compound	space group	functional	spin moment of Mn [μB]	measured
pyrophanite (MnTiO3)	R-3	BLYP	3.94	ordered moment = 4.55 μB (powder, for Mn, 4.2 K, neutron diffraction)
Mn2Al3Si3O11(OH)3	P21/m	revPBE	4.22	-